DFT results

wurtzite cadmium(II) telluride was studied in DFT (r2SCAN), where its volume equals 35.3 Å^3/atom. When CdTe (F-43m) is measured, the volume is 34.01 Å³/atom (diffraction).

Within DFT (PBE), MoCo2B4(100) (space group Immm) (7.6-Å-thick slab) is found to have a mean nearest-neighbour distance of 1.919 Å, a slab thickness d between the centres of the outermost atoms of 6.085 Å and a smallest interatomic separation of 1.716 Å.

A film with its surfaces parallel to the (110) planes of CaLaCd2 (thickness ≈ 11 Å, Y substituted for the outermost Ca) was studied in DFT (r2SCAN), where its electronic DOS in a window of about ±0.2 eV centered on the Fermi energy equals 0.883 states/eV per atom.

Within DFT (PBEsol), zirconium(III) nitride (space group P6_3/mmc) is found to have a volume of 12.3 Å^3/atom. Measurements on ZrN (Fm-3m) find a volume of 11.99 Å³/atom (diffraction).